Simulation summary

ZrPd2Cu (1 1 1) surface (No. 139) by DFT-r2SCAN → workfunction 3.94 eV
CdAl4As4Se (No. 160) by derived from a search for surface states (r²SCAN) (remark: may differ on a face or cut of like energy) → bulk bandgap retention at the surface with a semilocal functional 76 %
LiVMoO6 (No. 8) by G0W0 from r²SCAN → calculated E_g^QP (G₀W₀) 4.60 eV
Li60Ta11AsO60 (No. 12) by DFT-HSE06 → calculated band gap 5.41 eV
SrCaAl4 (No. 216) by DFT-r2SCAN → formation enthalpy -0.31 eV/atom
MgNi6Si4 (No. 166) by DFT-r2SCAN → shear modulus 50 GPa, tensile modulus 138 GPa
Sc5Pt3 (10-12) surface (No. 193) by DFT-r2SCAN → workfunction 3.46 eV
Zr4RhCd (No. 123) by DFT-r2SCAN → K_0 114 GPa
monoclinic arsenic triselenide by DFT-HSE06 → calculated band gap 2.07 eV [measured: optical gap = 2.0 eV (monoclinic, single crystal, 10 K, direct-transition fit to absorption edge)]
Li3Sc(BO3)2 (No. 14) by DFT-r2SCAN → ρ_calc 2.65 g/cm3, energy relative to competing phases -5 meV per atom, cohesive energy 5.98 eV/atom
YBi2O4Br (No. 123) by DFT-r2SCAN (remark: no self-trapped carrier was found) → self-trapping energy E_ST for electrons 0.00 eV
La2IrO6 (No. 19), neutral Va_{O} by DFT-r2SCAN → net magnetic moment of the vacancy supercell relative to the pristine supercell 0.00 μ_B
calcium metasilicate (1 0 0) surface (No. 14) by DFT-r2SCAN → electron affinity (semilocal DFT) 1.14 eV, E_vac − E_VBM (semilocal DFT) 6.85 eV
CsCuO (No. 63), gap: HSE06, wavelength: 589, thickness: 500 by DFT-r2SCAN → calculated Kane energy E_P of the lowest direct interband transition 0.00 eV
Pt2Sn (Pnma) by DFT-r2SCAN → K_0 174 GPa
La3V2N6 (No. 139) by DFT-r2SCAN → relative area of the {001} form in the equilibrium morphology 37.1 %
PrBi7Zr6O24 (No. 1) by DFT-HSE06 (remark: 4f levels left out) → calculated band gap 3.97 eV
Zr2TiC3 (10-12) surface (No. 164) by DFT-r2SCAN (remark: on (10−12), N next to Zr, H to C and Zr) → NH3 dissociation barrier relative to the adsorbed molecule at the r2SCAN level 0.88 eV, r2SCAN NH3(g) dissociative chemisorption barrier 0.03 eV, r2SCAN transition-state energy for NH3 dissociation 0.029 eV
Cs2Cu3NiF10 (C2/m) by r²SCAN+U → V/N 15.7 Å^3/atom
Cs2AgVS4 (No. 70) by a fit to the RPA's screening (on r²SCAN's bands) → range-separation parameter 1.21 Å⁻¹
LaOsGe3 (0 0 1) surface (No. 107) by DFT-r2SCAN → surface energy 1.23 J/m²
Sc3AsTe2 (No. 12) by DFT-r2SCAN → r²SCAN adsorption energy of H 0.04 eV, r²SCAN adsorption energy of Cl -2.12 eV, difference in adsorption energies (H minus Cl) at the r²SCAN level 2.16 eV
TaCoSi (No. 62) by r²SCAN+rVV10 → formation enthalpy -0.69 eV/atom
NaLuCl4 (Pbcn) by PBEsol ΔSCF, scaled to measurement → estimated lowest 4f→5d absorption energy of Ce³⁺ 3.65 eV
K2GeTe5 (No. 140) by r²SCAN+rVV10 → V/N 33.4 Å^3/atom
RbPrO2 (No. 166) by DFT-r2SCAN (remark: 4f levels left out) → calculated band gap 3.80 eV
AlHF2 (No. 15) by DFT-HSE06 → calculated minimum direct band gap 7.56 eV
PbIn2O5 (1 1 0) surface (No. 63) by DFT-r2SCAN → surface energy 0.74 J/m²
BaPbO2 (No. 15) by G0W0 from r²SCAN → calculated E_g^QP (G₀W₀) 2.89 eV
Zn2TeSe (No. 156) by r²SCAN+rVV10 → formation enthalpy -0.65 eV/atom
Cs2NaAsBr6 (No. 225) by r²SCAN+rVV10 → shear modulus 13 GPa, tensile modulus 32 GPa
CuGaTeS (Cc), (010) surface by DFT-r2SCAN → surface energy 0.39 J/m²